Simulation summary

- cubic EuCa₃O₄ (Pm-3m): r2SCAN maximum local magnetic moment 6.57 Bohr magnetons, net magnetization 0.70 T, magnitude of the spin polarisation P at the Fermi energy 86 %, magnetic energy difference ΔE = E_other − EFM (lowest-energy other order) 15 meV per magnetic atom
- tetragonal Ni₄EuSrP₄ (P4/mmm): r2SCAN maximum local magnetic moment 6.63 Bohr magnetons, net magnetization 0.00 T, magnitude of the spin polarisation P at the Fermi energy 0.0 %, magnetic energy difference ΔE = E_other − EFM (lowest-energy other order) -7 meV per magnetic atom
- calcium ferrite-type TiCrNaO₄: r2SCAN+U maximum local magnetic moment 2.39 Bohr magnetons, net magnetization 0.00 T, magnetic energy difference ΔE = E_other − EFM (lowest-energy other order) -1 meV per magnetic atom
- monoclinic Fe₂LuO₄ (P2/m): r2SCAN+U maximum local magnetic moment 3.85 Bohr magnetons, net magnetization 0.00 T, magnetic energy difference ΔE = E_other − EFM (lowest-energy other order) -79.4 meV per magnetic atom [measured: Fe2LuO4 (charge-ordered layered rhombohedral-derived, R-3m): saturation moment per atom 0.4143 μB (magnetisation)]